First-principles data

* kyanite (Al2SiO5), under biaxial strain of +1% in the (001) plane: rigid-ion Morse (force field) volume 9.2 Å³ per atom; vs observed: unstrained Al2SiO5 (P-1): volume = 9.13 Å³/atom (diffraction)
* triclinic Rb2Al2Se3S (P1), under 1 GPa pressure: DD-RSH-CAM calculated electronic band gap 4.83 eV